Simulation summary

compound, symmetry, system, method, result, experiment
monoclinic strontium calcium cadmium phosphide SrCaCd4P4, C2/m, -, GGA-PBEsol, density 5.182 g/cm³; mean distance to the nearest neighbour 2.683 Å; lattice constant a 15.96 Å; lattice constant b 4.288 Å; lattice constant c 7.417 Å; β of the conventional cell 117.7 °, -
hexagonal vanadium tantalum boride VTaB2, P-6m2, -, MACE-MPA-0 (machine-learned potential), elastic constant C44 54.12 GPa; Poisson's ratio (Hill average) 0.383, -
cubic Cd-In compound CdIn2, Fm-3m, -, PET-OMAD-S (machine-learned potential), longitudinal speed of sound in a polycrystal 2.524 km/s; transverse speed of sound in a polycrystal 0.823 km/s; elastic Debye temperature 93.50 K, -
InAl2P2As, I-4m2, -, GGA-PBEsol, hole mass (harmonic mean over directions) 0.245 m_e; shear modulus (Hill average) 38.80 GPa; Young's modulus (Hill average) 99.30 GPa; elastic constant C11 135.7 GPa; elastic constant C12 33.14 GPa, -
TiAl3-type Pd3Tl, I4/mmm, -, GGA-PBEsol, elastic constant C13 155.3 GPa; elastic constant C33 193.4 GPa; elastic constant C44 77.37 GPa; Poisson's ratio (Hill average) 0.371; longitudinal speed of sound in a polycrystal 4.110 km/s; transverse speed of sound in a polycrystal 1.860 km/s, -
tetragonal beryllium zinc sulfide BeZnS2, P-4m2, -0.5% uniaxial strain along [100], GGA-PBE, calculated smallest direct gap 3.249 eV, -
δ-H2Ti, Fm-3m, -, CHGNet 0.3.0 (machine-learned potential), volume 7 Å³/atom, volume = 7.25 Å³/atom (diffraction)
rhombohedral GaP2Sb, R3m, -, r²SCAN, energy of formation 0.0 eV/atom, -
tetragonal GeSe4Sn, I-4, -, LDA, volume 27 Å³/atom, -
hcp Re, P6_3/mmc, at 7.5 GPa, r²SCAN, "density of states within about 0.2 eV of the Fermi level 0.729 states/eV per atom; Drude plasma energy (mean over directions) 7.833 eV; Drude plasma energy (in the basal plane) 7.179 eV; Drude plasma energy (along c) 9.000 eV; resistivity times mean free path, ρλ (mean over directions) 5.962 10⁻¹⁶ Ω m²; resistivity times mean free path, ρλ (in the basal plane) 7.082 10⁻¹⁶ Ω m²", -
cubic C3NTi4, Pm-3m, -, PET-OMAD-S (machine-learned potential), transverse speed of sound in a polycrystal 5.696 km/s; elastic Debye temperature 881.0 K, -
hexagonal In-Cu-Sn compound InCu2Sn, P-6m2, -, GGA-PBE, density of states within about 0.2 eV of the Fermi level 0.357 states/eV per atom; mean Fermi velocity 10.42 10⁵ m/s, -